Computed values

Crystal	Symmetry	Case	Method	Remark	Result	expt.
cobalt aluminide (CoAl)	R$\bar{3}$m	ε$_{biax}$ = +1% in the (0001) plane	PBEsol	-	net spin moment 0.31 μB per atom	-
γ-yttrium pyrosilicate	P2$_1$/c	ε$_{biax}$ = -0.75% in the (001) plane	PBEsol	-	hole conductivity effective mass (directional harmonic mean) 2.168 m_0; total energy per atom referenced to zero strain 1.092 meV/atom; mean biaxial stress (tension positive) -1.745 GPa	-
Li4AgF5	C2/m	-1.5% biaxial strain in the (001) plane	PBE	-	total energy per atom referenced to zero strain 1.627 meV/atom; mean biaxial stress (tension positive) -1.641 GPa	-
Cu$_2$CdSr$_2$Bi$_2$O$_8$	I4/mmm	-	PBE+D3	doubtful: it includes the strain energy of another functional's geometry	ΔE$_f$ -1.38 eV atom⁻¹	-
zirconium silicon telluride (ZrSiTe)	P4/nmm	-	PBE+D3(BJ)	-	volume 20.7 A^3/atom	volume 21.66 Å³/atom (295 K, diffraction)
W4S3Se5	Cm	Cm order with 55% unlike pairs	PBE0@PBE	-	calculated E$_g$^dir 2.537 eV	-
Mo2N	I41/amd	-	PBE	-	density of states N(E) averaged over approximately E$_F$ ± 0.2 eV 0.675 states/eV per atom	-
PtNi$_7$	Fm$\bar{3}$m	-	PBEsol	-	density of states N(E) averaged over approximately E$_F$ ± 0.2 eV 1.601 states/eV per atom; spin polarization ratio near the Fermi energy -75.03 %; largest atomic spin magnetic moment 0.753 μ_B	-